Li3BrI2 (Imm2, No. 44), (1 0 0) surface, 10.9 Å film; DFT-PBEsol; electron affinity (EA) 2.15 eV
Cd4ZnTe5 (I-4, No. 82); DFT-r2SCAN; mh* (harmonic average over directions) 0.212 m_e
Nb2Si2BiSb (P4mm, No. 99); SG4 (remark: doubtful: it includes the strain energy of another functional's geometry); enthalpy of mixing ΔH_mix from the P4/nmm end members NbSiSb and NbSiBi 7.817 meV atom⁻¹
hollandite-type MnO2; DFT-PBEsol (remark: not the ground state); atomic volume 11.1 Å³ per atom [experiment: volume = 11.43 Å³/atom (diffraction)]